NbCl5 (C2/m): theory against experiment

Band gap. Calculations give 2.45 eV with r2SCAN+rVV10, 3.30 eV with HSE06 and 4.19 eV with G0W0 with spin-orbit coupling. In the lab it is 2.7 eV.

Volume. Calculations give 25.97 Å³/atom with r2SCAN+rVV10. Measurements give 26.88 Å³/atom (diffraction) and 26.79 Å³/atom (diffraction).

Density. Calculations give 2.88 g/cm³ with r2SCAN+rVV10. In the lab it is 2.75 g/cm³ (298 K), 2.78 g/cm³ (monoclinic, calculated from X-ray cell) and 2.77 g/cm³.